When monoclinic Sn<sub>2</sub>SSe (P2<sub>1</sub>/c, monoclinic) is calculated with PBEsol, the atomic volume is 24.6 Å³ per atom.
When GaAlO3 (Cm) (-1% biaxial strain in the (100) plane) is calculated with PBE, the atomic volume is 10.2 Å³ per atom.
We ran MACE-MPA-0 (machine-learned potential) on tetragonal Ag<sub>3</sub>Ni (P4/mmm, tetragonal) (-1% uniaxial strain along [110]) and found that its energy relative to the unstrained structure is 0.290 meV/atom and its σ<sub>uniaxial</sub> (tensile > 0) is -0.559 GPa.
When BaCaTi2O6 (Pmm2) is calculated with PBEsol, the calculated direct band gap is 2.313 eV.
We ran LDA on tetragonal TaO<sub>2</sub> (P4<sub>2</sub>/mnm, tetragonal) (on the lattice of HfO2) and found that its mean density of states in a window of roughly ±0.2 eV centred on E<sub>F</sub> is 0.679 states/eV per atom.
Experimentally, unstrained AlLaO3 (R-3c) has a refractive index of 2 (at 1240 nm, spectroscopic ellipsometry). Experimentally, unstrained AlLaO3 (perovskite, R-3c) has an electronic permittivity of 4.51 (single crystal, FTIR reflectivity with factorized TO-LO fit). We ran LDA on rhombohedral AlLaO<sub>3</sub> (+2.4% uniaxial strain along [1-100], other dimensions held) and found that its wavenumber of the lowest-lying optical phonon at the Brillouin zone centre (negative if imaginary) is 41.00 cm-1, its direction-averaged optical dielectric constant is 4.724 and its long-wavelength refractive index n<sub>∞</sub> averaged over polarisation directions is 2.174.
When ScAlN2 (R-3m) is calculated with PET-OMat-S (machine-learned potential), the elastic tensor component C<sub>44</sub> is 129.0 GPa, the polycrystalline Poisson's ratio ν (Hill average) is 0.233, the polycrystalline longitudinal elastic wave velocity v<sub>l</sub> is 9.860 km/s, the shear sound speed (polycrystalline) is 5.820 km/s and the Debye temperature from elastic constants is 891.4 K.
When tetragonal In<sub>4</sub>PAs<sub>3</sub> (I-42m, tetragonal) is calculated with LDA, the heat of formation is -0.22 eV per atom.